Calculated properties

Cs2GeP2O7 [Pba2]; r2SCAN; cell volume per atom: 17.9 Å^3/atom
cubic ScB₁₂; r2SCAN; cell volume per atom: 7.8 Å^3/atom; vs expt.: volume 7.80 Å³/atom (diffraction)
La2Ru2I [R-3m]; r2SCAN+rVV10; cell volume per atom: 28.5 Å^3/atom
PtGeSe [P2₁3]; r2SCAN+rVV10; cell volume per atom: 18.4 Å^3/atom; vs expt.: PtGeSe (Pca21): volume 18.24 Å³/atom (diffraction)
RbSr₃SbO₆ [R-3c]; r2SCAN; cell volume per atom: 15.9 Å^3/atom
B₄As₂Cl₄ [Fdd2]; r2SCAN+rVV10; cell volume per atom: 22.6 Å^3/atom
OsSi₂ [C2/m]; r2SCAN; cell volume per atom: 14.1 Å^3/atom
NiPt₂Cu [P4/mmm]; r2SCAN; cell volume per atom: 13.3 Å^3/atom
NaYTl₂ [P4/mmm]; r2SCAN; cell volume per atom: 26.4 Å^3/atom
KICl₄ [I4/mcm]; r2SCAN; cell volume per atom: 32.0 Å^3/atom; vs expt.: KICl4 (P21/c): volume 32.35 Å³/atom (diffraction)
LiCuH₃ [Pm-3m]; r2SCAN; cell volume per atom: 7.4 Å^3/atom
Tm₃ScNi₈Sn₄ [Pmm2]; r2SCAN; cell volume per atom: 16.6 Å^3/atom
SrPtSi [F-43m]; r2SCAN; cell volume per atom: 24.1 Å^3/atom
YTc₂Si₂B [P4/mmm]; r2SCAN; cell volume per atom: 15.2 Å^3/atom
KNaH₂ [Fd-3m]; rev-vdW-DF2; cell volume per atom: 17.9 Å^3/atom
Th₃Si₃PH₂ [P-62m]; r2SCAN; cell volume per atom: 19.3 Å^3/atom
CsSnBr₃ [R-3c]; r2SCAN+rVV10; cell volume per atom: 38.2 Å^3/atom
AcRu₂Si₂ [I4/mmm]; r2SCAN; cell volume per atom: 19.0 Å^3/atom
PbZrO₃ [R-3c]; r2SCAN; cell volume per atom: 14.2 Å^3/atom; vs expt.: PbZrO3 (Pbam): volume 14.27 Å³/atom (100 K, diffraction)
Li₂CaBi₂ [I4/mmm]; r2SCAN+rVV10; cell volume per atom: 25.7 Å^3/atom
TlTiS₂ [P-3m1]; r2SCAN; cell volume per atom: 21.2 Å^3/atom
PbNb₂CF₂ [P-3m1]; PBEsol; cell volume per atom: 16.1 Å^3/atom
Cs₂NaInF₆ [Fm-3m]; r2SCAN+rVV10; cell volume per atom: 17.1 Å^3/atom; vs expt.: volume 17.65 Å³/atom (diffraction)
LaPd₃H [Pm-3m]; r2SCAN; cell volume per atom: 15.4 Å^3/atom